Compound & Symmetry & System & Method & Remark & Result & expt. \\
\hline
BaZnSb2 & #129 & - & DFT (PBEsol) & without LO-TO splitting & highest optical phonon frequency at Γ 183 1/cm & - \\
Y8Te3 & #12 & (100) in-plane biaxial strain of -1% & PET-OMAD-S (machine-learned potential) & - & E_strained − E_unstrained 1.720 meV atom⁻¹; average in-plane stress (tensile positive) -0.970 GPa & - \\
Al5Sb3Se3 & #25 & ε_[010] = +2.4%, uniaxial & hybrid DFT (HSE06) & - & V/N 28.8 A^3/atom & - \\
InPd6Te & P4/mmm & -1% uniaxial strain along [110] & DFT (PBEsol) & - & V/N 15.9 A^3/atom & - \\
Pt3O8 & #148 & (0001) in-plane biaxial strain of +1% & DFT (r2SCAN) & - & ε_⊥ (normal to the (0001) plane) -0.601 % & - \\
KMgBiI6 & #149 & - & r2SCAN+rVV10 & - & V/N 42.5 A^3/atom & - \\
Li7TaO6 & #146 & shear strain of +2.25% between the [0001] and [11-20] directions & SCAN & - & calculated band gap 4.97 eV & - \\
Cr4ZrSe8 & #164 & antiferromagnetic order between adjacent (10-10) planes & DFT (r2SCAN) & - & net magnetic moment μ 0.00 μB per atom & - \\
A15 V3Sn & Pm-3n & -0.5% biaxial strain in the (111) plane & DFT (PBEsol) & - & V/N 14.7 A^3/atom & unstrained V3Sn (Pm-3n): volume = 15.44 Å³/atom (diffraction) \\
Cs2SCl2Br4 & I4/mmm & - & LC-ωPBE & - & calculated minimum direct band gap 7.200 eV & - \\
Ta3GaC2 & #194 & - & hybrid DFT (HSE06) & - & density of electronic states g(E) within roughly 0.4 eV on either side of the Fermi level 0.127 states/eV per atom & - \\
ScBi3Ru2O9 & #12 & P = 5 GPa & hybrid DFT (HSE06) & - & V/N 12.7 A^3/atom & - \\
V2GaS4 & #141 & ε_[110] = +2%, uniaxial & DFT (r2SCAN) & - & net magnetic moment μ 0.00 μB per atom & - \\
Ti2Pt3S5Se5 & #156 & - & r2SCAN+D3(BJ) & - & calculated band gap 0.00 eV & - \\
BaCaAl4Se4Te4 & #21 & ε_[010] = +0.75%, uniaxial & DFT (PBEsol) & - & V/N 29.7 A^3/atom & - \\
Al4N2AsSb & P3m1 & at 20 GPa & PBEsol+D3(BJ) & - & density of electronic states g(E) within roughly 0.2 eV on either side of the Fermi level 0.239 states/eV per atom & - \\
ScMnFe2C & #123 & - & DFT (PBEsol) & doubtful & C33 362.8 GPa; C44 77.17 GPa; Poisson's ratio ν_H in the Hill approximation 0.269; longitudinal wave speed c_L in a polycrystal 7.013 km/s; speed of sound (shear waves, polycrystal) 3.940 km/s; Debye temperature (elastic) 587.7 K & - \\
Sr2WTiO6 & #12 & ε_[100] = -0.8%, uniaxial & HISS & - & V/N 12.0 A^3/atom & - \\
CO2 & #136 & P = 1.5 GPa & DD-r2SCANH & - & calculated minimum direct band gap 12.32 eV & - \\
CaMg6Lu & #187 & - & DFT (r2SCAN) & - & V/N 25.3 A^3/atom & - \\
Hf2Fe2Zn & #71 & - & DFT (PBEsol) & - & ΔH_f -0.26 eV atom⁻¹ & - \\
SrS3 & #41 & (001) in-plane biaxial strain of +1.2% & DFT (PBEsol) & - & V/N 24.3 A^3/atom & - \\
rock-salt CaS & #225 & - & DFT (PBEsol) & - & m_e* 0.40 mₑ & - \\
Ba2SrAl2As4 & #12 & - & hybrid DFT (HSE06) & doubtful: it includes the strain energy of another functional's geometry & ΔH_f -1.10 eV atom⁻¹ & - \\
MnGeI4 & #12 & - & rVV10 & - & ΔH_f -0.72 eV atom⁻¹ & - \\
NbVN2 & Fdd2 & - & vdW-DF & - & ΔH_f -1.31 eV atom⁻¹ & - \\
Au3SbO4 & #218 & - & DFT (LDA) & - & density of electronic states g(E) within roughly 0.4 eV on either side of the Fermi level 0.505 states/eV per atom & - \\
LaFePdSb2 & #129 & - & PBEsol+DMFT & - & calculated band gap 0.00 eV & - \\
SbGaSe2Te & Cm & - & DFT (LDA) & doubtful: it includes the strain energy of another functional's geometry & ΔH_f -0.24 eV atom⁻¹ & - \\
PtNi3Ge2Si2 & #6 & - & DFT (PBEsol) & - & V/N 13.3 A^3/atom & - \\
CoCu2Al4 & #12 & (001) in-plane biaxial strain of +2% & EAM (force field) & doubtful: it relaxed to a cell whose proportions differ from the given one's by over 8% & V/N 14.8 A^3/atom & - \\
BaSrYSbO6 & #82 & - & DFT (r2SCAN) & doubtful & harmonic mean of the directional hole effective masses 2.413 mₑ & - \\